First-principles data

Compound  Symmetry  Case  Method  Remark  Result  experiment
Hf3ZrC  Pm-3m, #221  -  vdW-DF-C09  doubtful  density of states within about 0.2 eV of the Fermi level 1.206 states/eV per atom  -
CuAl4Si  R-3m, #166  -  DFT (PBEsol)  -  density of states within about 0.2 eV of the Fermi level 0.306 states/eV per atom; Drude plasma energy (mean over directions) 6.406 eV; Drude plasma energy (in the basal plane) 7.113 eV; Drude plasma energy (along c) 4.683 eV; resistivity times mean free path, ρλ (mean over directions) 11.62 10⁻¹⁶ Ω m²; resistivity times mean free path, ρλ (in the basal plane) 9.806 10⁻¹⁶ Ω m²  -
PbZn3SSe3  Pmm2, #25  -  DFT (PBEsol)  -  mean electron effective mass 0.29 m_e  -
AcCuF6  C2/m, #12  at a pressure of 10 GPa  HISS  -  net magnetic moment 0.00 μB/atom  -
Sc3RuAl3Sn2  P-62m, #189  -  optB88-vdW  -  density of states within about 0.2 eV of the Fermi level 0.336 states/eV per atom  -
cubic CaFeO3  Pm-3m  on the lattice of SrFeO3  MS-B86bl  -  net magnetic moment 0.73 μB/atom  -
PdCd  Pm-3m  on the lattice of PdIn  hybrid DFT (HSE06)  -  density of states within about 0.2 eV of the Fermi level 0.352 states/eV per atom  -
HfZn3  Pm-3m, #221  -  DFT-LDA  -  volume 15.1 Å³/atom  -
ZnLaPtAu  R3m, #160  constrained to the MgLaPtAu lattice  DFT-LDA  -  density of states within about 0.2 eV of the Fermi level 0.468 states/eV per atom; mean Fermi velocity 5.933 10⁵ m/s  -
CaAg2Sn3  P6/mmm  -  DFT (PBEsol)  -  density of states within about 0.2 eV of the Fermi level 0.405 states/eV per atom; shear modulus (Hill average) 7.98 GPa; Young's modulus (Hill average) 22.88 GPa; elastic constant C11 61.64 GPa; elastic constant C12 53.99 GPa; elastic constant C13 43.41 GPa  -
CaScCu2Pb2  P-3m1  -  DFT (PBEsol)  -  formation energy -0.33 eV/atom  -
SrTiN2  P4/nmm, #129  -  mBJ  -  theoretical band gap 1.61 eV  band gap 1.63 eV (polycrystal, optical absorption edge)